Simulation summary

| Compound | Symmetry | Method | Remark | B_0 [GPa] | experimental value |
|---|---|---|---|---|---|
| cubic vanadium | Im-3m | PBE | - | 180 | bulk modulus = 155 GPa (bcc) |
| hexagonal NbNaS2 | P63/mmc | PBEsol | - | 84 | - |
| MgCo3O4 | P3m1 | MACE-MPA-0 (machine-learned potential) | not the ground state | 140 | - |
| orthorhombic AlGaTi2 | Pmm2 | PET-OMat-S (machine-learned potential) | - | 109 | - |
| tetragonal CuSnO2 | P4mm | LDA | doubtful: it relaxed to a cell whose proportions differ from the given one's by over 8% | 58 | - |
| monoclinic Al6WTi | C2/m | PET-OMat-S (machine-learned potential) | - | 123 | - |
| copper | - | PET-OMat-S (machine-learned potential) | - | 145 | bulk modulus = 140 GPa (cold-drawn) |
| tetragonal Pb2LaNaO6 | P4/mmm | MACE-MPA-0 (machine-learned potential) | - | 120 | - |
| orthorhombic gallium vanadate | Cmmm | SevenNet-l3i5 (machine-learned potential) | - | 175 | - |
| zinc-blende niobium nitride | F-43m | LDA | - | 256 | NbN (hexagonal epsilon-NbN, P63/mmc): bulk modulus = 373.3 GPa (ceramic, 300 K, ultrasonic interferometry) |
| rhombohedral AlInSc2O6 | R3 | MACE-MPA-0+D3(BJ) (machine-learned potential) | - | 183 | - |
| cubic Cs4SeS4 | P-43m | PBEsol | - | 14 | - |
| hexagonal tantalum diselenide | P63/mmc | r2SCAN+rVV10 | - | 48 | TaSe2 (phase not stated): bulk modulus = 44 GPa |
| rhombohedral BiSbSe2Te | R3m | r2SCAN+D3(BJ) | - | 34 | BiSbSe2Te (alloy, R-3m): bulk modulus = 46.5 GPa (high-pressure X-ray diffraction) |
| monoclinic BiSb3SeTe5 | Cm | PET-MAD-S 1.6+D3(BJ) (machine-learned potential) | - | 31 | - |
| tetragonal PtPd4Fe5 | P4/mmm | EAM (force field) | - | 181 | - |
| LiZnN | F-43m | MACE-MPA-0 (machine-learned potential) | - | 121 | - |
| tetragonal Sc3GaN4 | P4/mmm | PBE | - | 195 | - |
| BaSr2O3 | P-3m1 | rigid-ion Morse (force field) | - | 69 | - |
| hexagonal Zn4MnS5 | P63mc | SevenNet-0 (machine-learned potential) | - | 65 | - |
| wurtzite aluminum phosphide | P63mc | PBE | - | 83 | AlP (F-43m): bulk modulus = 95 GPa |
| orthorhombic NbW5 | Cmmm | PBE | - | 280 | - |
| tetragonal Ag2K3Rb3O2 | P-4m2 | PBE | - | 15 | - |
| bcc potassium | - | PBE+D4 | - | 7 | bulk modulus = 3.1 GPa (293 K) |
| HgZn3O4 | P3m1 | SevenNet-0 (machine-learned potential) | - | 114 | - |
| Ba2ZrRuO6 | P4/mmm | SevenNet-l3i5 (machine-learned potential) | - | 153 | - |
| 2H-copper gallium oxide | - | MACE-MPA-0 (machine-learned potential) | - | 131 | CuGaO2 (delafossite, R-3m): bulk modulus = 202 GPa (powder) |
| orthorhombic barium sulfate | Cmcm | PBEsol | - | 49 | BaSO4 (barite, Pnma): bulk modulus = 58.9 GPa (isotropic polycrystal average) |
| trigonal ZnHgCdTe3 | P3m1 | PET-MAD-S 1.6 (machine-learned potential) | - | 41 | - |
| trigonal AgCo6 | P-3m1 | PET-OMat-S (machine-learned potential) | - | 166 | - |
| monoclinic copper antimony disulfide | C2/m | PET-MAD-S 1.6 (machine-learned potential) | - | 67 | CuSbS2 (Pnma): bulk modulus = 49 GPa (single crystal, synchrotron single-crystal XRD in neon) |
| Mo | Im-3m | PBEsol | - | 280 | bulk modulus = 261.2 GPa |